La3HfBi5 (P63/mcm): theory against experiment

### Lattice constant c
| source | value | notes |
|---|---|---|
| r2SCAN | 6.57 Å | calculated |
| measured | 6.509 Å | 293 K, X-ray powder diffraction |
| measured | 6.509 Å | 293 K, diffraction |

### Lattice constant a
| source | value | notes |
|---|---|---|
| r2SCAN | 9.863 Å | calculated |
| measured | 9.751 Å | 293 K, diffraction |
| measured | 9.751 Å | 293 K, X-ray powder diffraction |

### Volume
| source | value | notes |
|---|---|---|
| r2SCAN+rVV10 | 30.14 Å³/atom | calculated |
| r2SCAN | 30.71 Å³/atom | calculated |
| measured | 29.77 Å³/atom | 293 K, diffraction |